Simulation summary

## vacancy-ordered double perovskite cesium hafnium iodide
r2SCAN+rVV10 results
Cs 5p orbital occupancy per atom: 6.0
mean energy of the filled cesium 5p states measured from the valence band edge: -7.50 eV
Hf 5d orbital occupancy per atom: 2.6
I 5p orbital occupancy per atom: 5.4
mean energy of the filled iodine 5p states measured from the valence band edge: -1.50 eV

## iron orthogermanate (Fe2GeO4) (space group I41/a)
r2SCAN+U results
largest local spin moment inside an integration sphere: 3.48 μ_B
min E(other magnetic orders) − min E(altermagnetic orders): -6.6 meV per magnetic atom
measured: Fe2GeO4 (Fd-3m): ordered moment 4.05 μB (for Fe, the largest amplitude of a modulated moment, at 1.8 K, by neutron diffraction, on a powder)

## Tl3Tm3NpS8 (space group R-3m)
r2SCAN+rVV10 shifted to the HSE06 gap results
refractive index at 589 nm (E ⊥ c): 2.62
refractive index at 589 nm for light polarized along c: 2.61

## TiNbMo6 (space group P4/mmm)
r2SCAN results
Mo–Mo nearest-neighbor distance: 2.74 Å
shortest Nb–Mo distance: 2.74 Å
shortest Ti–Mo distance: 2.74 Å

## NiPt4Cu3 (space group I4/mmm)
r2SCAN results
formation energy: -0.15 eV atom⁻¹

## FrCrVF6 (space group Imma)
r2SCAN+U results
Cr 3d orbital occupancy per atom: 3.9
band center ε_3d − EF of occupied Cr states: -5.12 eV
V 3d orbital occupancy per atom: 3.3
band center ε_3d − EF of occupied V states: -1.21 eV
F 2p orbital occupancy per atom: 5.7
band center ε_2p − EF of occupied F states: -6.84 eV

## Ta3Mo4Cr (space group P4/mmm)
r2SCAN results
orbital-resolved DOS at EF for Ta 5d (eV⁻¹ per Ta atom): 0.30
orbital-resolved DOS at EF for Mo 4d (eV⁻¹ per Mo atom): 0.45
orbital-resolved DOS at EF for Cr 3d (eV⁻¹ per Cr atom): 0.42

## Y3ZnIn2 (space group P-3m1)
r2SCAN results
cell volume per atom: 25.3 Å³ per atom

## C3H15Cl3MnNO3P (space group P21)
r2SCAN+rVV10 results
ratio of bulk modulus to shear modulus: 1.88
compressional wave velocity: 4.39 km/s
transverse sound velocity: 2.45 km/s
average elastic wave velocity vm: 2.72 km/s
Debye temperature: 374 K
minimum lattice contribution to the thermal conductivity: 1.1 W/m·K

## ordered IrSn0.5Si0.5 (space group Pmmn), 193Ir Mössbauer spectrum
r2SCAN results
isomeric shift of iridium referred to Ir metal: -0.24 mm/s

## Sc5TiIr6 (space group Immm)
r2SCAN results
calculated band gap with SOC: 0.00 eV

## Ba2ScPuO6 (space group Fm-3m)
r2SCAN+U results
Ba 5p orbital occupancy per atom: 5.9
mean energy of the filled barium 5p states measured from the valence band edge: -11.28 eV
Sc 3d orbital occupancy per atom: 1.2
mean energy of the filled scandium 3d states measured from the valence band edge: -2.76 eV
Pu 6d orbital occupancy per atom: 1.7
mean energy of the filled plutonium 6d states measured from the valence band edge: -3.16 eV

## La8Ag2Al (space group C2/m)
r2SCAN results
elastic shear modulus: 13.6 GPa
Young's modulus of elasticity: 36.2 GPa
Poisson's coefficient ν: 0.33
density: 6.39 g cm⁻³
inverse volume compressibility: 34.9 GPa
universal anisotropy factor AU: 1.4

## Fe2CoZnN (space group P4/mmm)
r2SCAN results
zz component of the Zn electric-field-gradient tensor in its principal axis system: -0.08 ×10²¹ V/m²
asymmetry parameter of the electric field gradient at Zn: 0.00
Zn quadrupolar coupling magnitude: 0.223 MHz
highest Zn NQR frequency: 0.067 MHz
zz component of the N electric-field-gradient tensor in its principal axis system: 0.64 ×10²¹ V/m²
asymmetry parameter of the electric field gradient at N: 0.00

## BaTeSe3 (space group P21/m)
r2SCAN+rVV10 results
formation energy: -1.00 eV atom⁻¹

## CrMnPtGa (space group F-43m)
r2SCAN + spin-orbit coupling results
spin magnetization: 0.20 T

## MgGa2Te4 (space group I-4)
r2SCAN shifted to the HSE06 gap + spin-orbit coupling results
long-wavelength limit of the optical refractive index n∞: 2.80
clamped-ion dielectric permittivity ε(∞): 7.82
optical constant n at 589 nm: 3.28
long-wavelength birefringence: 0.021
birefringence (λ = 589 nm): 0.059
photon energy hν at the 1 per micron onset of direct absorption: 2.20 eV

## NaCeIrH6 (space group F-43m)
r2SCAN results
magnetization M: 0.00 μB/atom

## SrCa2Sn4 (space group C2/c)
r2SCAN results
cell volume per atom: 30.6 Å³ per atom

## Cs2TlMnCl6 (space group Fm-3m)
HSE06 results
magnitude of the largest Mn magnetic moment within atomic spheres: 4.29 μ_B
magnitude of the largest Tl magnetic moment within atomic spheres: 0.10 μ_B

## V5W2Mo4 (space group C2/m)
r2SCAN results
mean atoms-in-molecules (AIM) charge on V: 0.51 e
mean atoms-in-molecules (AIM) charge on W: -0.40 e
mean atoms-in-molecules (AIM) charge on Mo: -0.43 e

## Eu(CH3ON)2(HCO2)3 (space group C2)
r2SCAN results
effective density of states at the valence band edge at 300 K: 5.6e+20 cm⁻³
energy separation to the next valence band of the same spin: 0.01 eV
energy separation between the spin-up and spin-down valence-band maxima: 0.20 eV

## Ca3Au2In4 (space group C2/m)
r2SCAN results
elastic constant C11: 81.2 GPa
elastic constant C12: 49.0 GPa
elastic constant C13: 28.1 GPa
elastic constant C22: 102 GPa
elastic constant C23: 44.8 GPa
elastic constant C33: 75.5 GPa

## ScPt9Ga2 (space group P4/mmm)
r2SCAN results
mean atoms-in-molecules (AIM) charge on Sc: 1.72 e
mean atoms-in-molecules (AIM) charge on Pt: -0.41 e
mean atoms-in-molecules (AIM) charge on Ga: 0.98 e